Computed values

| formula | symmetry | method | volume per atom [Å^3/atom] | experimental value |
|---|---|---|---|---|
| RuAl | I41/amd | r2SCAN+SOC | 13.7 | RuAl (Pm-3m): volume = 13.39 Å³/atom (diffraction) |
| orthorhombic Y2AgGe | Amm2, #38 | SCAN | 23.8 | - |
| orthorhombic NbWAl | Fmm2, #42 | r2SCAN+SOC | 16.5 | - |
| Hf5TiS6 | P-62m | mBEEF | 16.5 | - |